Task: estimate the DFT (PBEsol) result for Ta5Mo4Ni(110) surface (P4/mmm) (9.0 Å thick).
Answer: calculated bandgap energy 0.0 eV

Q: What does HSE06 hybrid DFT give for Sn2SiTe2SeS (Cm)?
A: The calculated bandgap energy is 1.0 eV.

Task: estimate the rMS-RPBEl result for Mg3Y2CuAu (Amm2).
Answer: calculated bandgap energy 0.0 eV

Q: What does DFT (PBEsol) give for a (110) film of SrCaAg2 (about 11 Å thick, with Y for the outermost Ca)?
A: The calculated bandgap energy is 0.0 eV.

Q: What does HSE06 hybrid DFT give for Li2Ba2PSb(11-20) surface (P-6m2) (9.4 Å thick)?
A: The calculated bandgap energy is 1.3 eV.

Task: estimate the HSE06 hybrid DFT result for Nb3S (Pm-3n).
Answer: calculated bandgap energy 0.0 eV

Task: estimate the HSE06 hybrid DFT result for Ag8Si (C2/m).
Answer: calculated bandgap energy 0.0 eV

Experimentally, WO3 (hexagonal, P6/mmm) has an optical gap of 3.17 eV (nanostructure, hydrothermal nanosheet film grown with 20% ethanol, UV-Vis Tauc plot).
Q: What does DFT-LDA give for hexagonal WO3 (P6/mmm)?
A: The calculated bandgap energy is 0.5 eV.

Q: What does HSEsol give for the (110) surface of La5Cu4Zn (P4/mmm) (7.6 Å film)?
A: The calculated bandgap energy is 0.0 eV.

Q: What does HISS give for K2PtAs2 (Cmcm)?
A: The calculated bandgap energy is 1.3 eV.

Task: estimate the DFT-LDA result for In2GaAl2As5 (C2/m).
Answer: calculated bandgap energy 0.0 eV

Q: What does DFT (PBEsol) give for Fe2Nb2O7(010) surface (C2/m) (4.0 Å thick)?
A: The calculated bandgap energy is 0.4 eV.

In experiments on bulk SnSe2 (1T layered hexagonal (trigonal), P-3m1), the band gap is 1.0 eV (optical absorption).
Q: What does r2SCAN meta-GGA give for a free-standing 2D crystal of stannic selenide (SnSe2) (R-3m) (3 layers thick)?
A: The calculated bandgap energy is 0.9 eV.

Task: estimate the HISS result for CdHg2Zn2Se5(100) surface (Imm2) (8.3 Å thick).
Answer: calculated bandgap energy 2.0 eV

Q: What does DFT (PBEsol) give for Cs2NaMnH6(11-20) surface (P-3m1) (6.2 Å thick) (remark: doubtful: the gap is so narrow that the bands may be crossed or inverted)?
A: The calculated bandgap energy is 0.1 eV.

In the lab, bulk Zr2Si (tetragonal, I4/mcm) shows a band gap of 0 eV (metallic, no gap).
Q: What does HSE06 hybrid DFT give for the (10-10) surface plane of dizirconium silicide (Zr2Si) (P-62m) (6.3 Å thick)?
A: The calculated bandgap energy is 0.0 eV.